DFT results

Task: estimate the MACE-MPA-0 (machine-learned potential) result for ReFe5Ni in R3m.
Answer: mean atomic volume 12.3 Å^3/atom

Q: What does PET-MAD-S 1.6+D3(BJ) (machine-learned potential) give for C$_{10}$H$_8$N$_2$S$_2$ in P2$_1$/c, monoclinic?
A: The mean atomic volume is 10.7 Å^3/atom.
Experiment gives C10H8N2S2 (P21/c) a volume of 10.94 Å³/atom (153 K, diffraction).

Task: estimate the r²SCAN result for Ta$_2$VWC$_3$ in Cm, monoclinic.
Answer: mean atomic volume 11.6 Å^3/atom

Q: What does r²SCAN give for TaNiB in Cmcm (at 8 GPa)?
A: The mean atomic volume is 10.7 Å^3/atom.

Q: What does LDA give for AgSbF6 in Fm-3m?
A: The mean atomic volume is 18.5 Å^3/atom.
Experiment gives AgSbF6 (Ia-3) a volume of 14.70 Å³/atom (diffraction).

Task: estimate the GGA-PBEsol result for AlCo$_3$ in Pm$\bar{3}$m, cubic (parallel spins).
Answer: mean atomic volume 11.0 Å^3/atom

Task: estimate the HSE06 result for MgCd$_2$Hg$_2$Se$_5$ in Imm2, orthorhombic.
Answer: mean atomic volume 28.6 Å^3/atom

Task: estimate the GGA-PBEsol result for TaAs2SbO10 in Fmm2 (at 8 GPa).
Answer: mean atomic volume 10.9 Å^3/atom

Q: What does BEEF-vdW give for Ir$_3$PtCu$_2$ in P4mm, tetragonal?
A: The mean atomic volume is 14.1 Å^3/atom.

Task: estimate the WC result for CrMnIrNi in Pmmm, orthorhombic (remark: not the ground state; doubtful).
Answer: mean atomic volume 11.6 Å^3/atom

Q: What does GGA-PBEsol give for MoGa2 in P6222 (+0.75% biaxial strain in the (0001) plane)?
A: The mean atomic volume is 17.6 Å^3/atom.

Task: estimate the GGA-PBEsol result for Ni$_5$Cu$_2$Sn in I4/mmm, tetragonal.
Answer: mean atomic volume 11.6 Å^3/atom

Q: What does GFN1-xTB (tight binding) give for Ge3Si4C3 in Cm (+0.5% biaxial strain in the (100) plane)?
A: The mean atomic volume is 15.6 Å^3/atom.

Task: estimate the r²SCAN result for CaZn in Pnma.
Answer: mean atomic volume 26.3 Å^3/atom

Task: estimate the HSE06 result for SiSe$_2$ (silicon diselenide) in P2$_1$/c, monoclinic (-3% uniaxial deformation along [010]).
Answer: mean atomic volume 27.0 Å^3/atom
Measurements on unstrained SiSe2 (Ibam) find a volume of 28.28 Å³/atom (diffraction).

Task: estimate the GGA-PBEsol result for CrPd2Ag in P4/mmm (at 16 GPa).
Answer: mean atomic volume 13.7 Å^3/atom

Q: What does r²SCAN give for β-CuCNS in R3m, rhombohedral?
A: The mean atomic volume is 16.9 Å^3/atom.
Experiment gives CuCNS (Pbca) a volume of 16.53 Å³/atom (diffraction).

Q: What does PET-MAD-S 1.6 (machine-learned potential) give for Pb2CdZnSe4 in Pm?
A: The mean atomic volume is 31.6 Å^3/atom.

Task: estimate the GFN1-xTB (tight binding) result for In5GaAlN7 in R3m (-1% uniaxial strain along [0001]).
Answer: mean atomic volume 13.2 Å^3/atom

Task: estimate the AM05 result for AlRuNi$_2$C in P4/mmm, tetragonal.
Answer: mean atomic volume 11.1 Å^3/atom

Q: What does SevenNet-l3i5 (machine-learned potential) give for Fe$_5$Al$_2$C$_3$ in R$\bar{3}$m, rhombohedral?
A: The mean atomic volume is 10.1 Å^3/atom.

Q: What does MS-PBEl give for BaPt$_2$B$_2$ in I4/mmm, tetragonal?
A: The mean atomic volume is 17.6 Å^3/atom.

Task: estimate the MACE-MPA-0 (machine-learned potential) result for HfZr$_2$Pt$_4$Bi$_4$ in I$\bar{4}$2m, tetragonal.
Answer: mean atomic volume 25.2 Å^3/atom

Q: What does PET-OMAD-S (machine-learned potential) give for Ta3N5 in Cmcm (+1.5% uniaxial strain along [100])?
A: The mean atomic volume is 12.7 Å^3/atom.
Experiment gives unstrained Ta3N5 (Cmcm) a volume of 12.73 Å³/atom (diffraction).